{"formula": "AgInSn", "sg": "P3m1", "case": "on the lattice of CuInSn", "xc": "PBE", "average nearest-neighbor distance [Å]": 2.820, "mean Ag-site bond distance (CN = 6) [Å]": 2.822}
{"formula": "AlPb2TaO6", "sg": "Fm-3m", "xc": "SevenNet-0 (machine-learned potential)", "heat of formation [eV atom⁻¹]": -2.2}
{"formula": "Ge3Si", "sg": "C2/m", "xc": "GW (G₀W₀@PBE)", "computed direct gap Eg,dir [eV]": 1.049}
{"formula": "CsSrCl3", "sg": "P1", "case": "+2.25% shear strain between [100] and [010]", "xc": "HSE06@PBE", "computed electronic band gap [eV]": 6.3}
{"formula": "In2MoO6", "sg": "P42/mnm", "xc": "WC", "mean atomic volume [Å3/atom]": 12}
{"formula": "zinc-blende gallium mononitride", "sg": "F-43m", "xc": "WC", "computed electronic band gap [eV]": 1.6, "measured": "band gap 3.3 eV (cubic)"}
{"formula": "Bi2InSbSe6", "case": "2D form", "xc": "LDA", "remark": "doubtful", "conduction band minimum below the vacuum level [eV]": 5.3}
{"formula": "Nb2CoFeS2", "sg": "Pm", "xc": "PBE", "computed electronic band gap [eV]": 0.0}
{"formula": "CsCuI3", "sg": "P63/mmc", "case": "on the lattice of CsMnI3", "xc": "LDA", "mean density of states in a window of roughly ±0.2 eV centred on EF [states/eV per atom]": 1.172, "largest atomic spin magnetic moment [μB]": 0.000}
{"formula": "PbSiC2", "sg": "P3m1", "xc": "PBE", "computed direct gap Eg,dir [eV]": 0.417}
{"formula": "TiN", "sg": "F-43m", "xc": "LDA", "mean atomic volume [Å3/atom]": 12, "measured": "TiN (Fm-3m): volume 9.51 Å³/atom (diffraction)"}
{"formula": "Ga3AlAsP2Sb", "sg": "Aem2", "xc": "GFN1-xTB (tight binding)", "mean atomic volume [Å3/atom]": 24}
{"formula": "D03-ordered triiron aluminide", "case": "at 10 GPa", "xc": "PET-OMat-S (machine-learned potential)", "minimum optical phonon frequency ω_min at the Γ point (imaginary modes negative) [cm^-1]": 251.9}
{"formula": "rhombohedral BaTiO3", "sg": "R3m", "case": "-2.4% biaxial strain in the (0001) plane", "xc": "PBE", "minimum optical phonon frequency ω_min at the Γ point (imaginary modes negative) [cm^-1]": 154.2}
{"formula": "ZrWO5", "sg": "Pm", "case": "+1% biaxial strain in the (001) plane", "xc": "PET-MAD-S 1.6 (machine-learned potential)", "mean atomic volume [Å3/atom]": 14}
{"formula": "Zn2GaAl3O8", "sg": "R-3m", "xc": "PBEsol", "static εr": 9}
{"formula": "In2GaSb3", "sg": "Cc", "case": "+1% biaxial strain in the (010) plane, other dimensions held", "xc": "r²SCAN", "elastic strain energy [meV/atom]": 2.068, "average in-plane stress (tensile positive) [GPa]": 0.981}
{"formula": "Cd3HgSTe3", "sg": "Ima2", "xc": "LDA", "total-energy difference E − E(ordered R3m) [meV/atom]": 0.257}
{"formula": "RuFe2Pd", "sg": "P4/mmm", "xc": "SCAN", "remark": "not the ground state", "magnetization M [μ_B/atom]": 2.0}
{"formula": "Mg2SSe", "sg": "P-4m2", "case": "+1.6% uniaxial strain along [001]", "xc": "PBE", "computed electronic band gap [eV]": 2.8}
{"formula": "VMo3STe7", "sg": "P3m1", "xc": "r²SCAN+rVV10", "remark": "doubtful: it includes the strain energy of another functional's geometry", "heat of formation [eV atom⁻¹]": -0.4}
{"formula": "BaPbTi2O6", "sg": "Fm-3m", "xc": "BLYP", "computed direct gap Eg,dir [eV]": 1.762}
{"formula": "Al4P3As", "sg": "P-4m2", "xc": "AM05", "VRH shear modulus G [GPa]": 44.59, "Hill-averaged Young's modulus [GPa]": 112.7, "elastic tensor component C11 [GPa]": 147.7, "elastic tensor component C12 [GPa]": 32.07, "elastic tensor component C13 [GPa]": 59.20}
{"formula": "PtZn3Se3Te", "sg": "P4/mmm", "xc": "PBEsol", "heat of formation [eV atom⁻¹]": -0.3}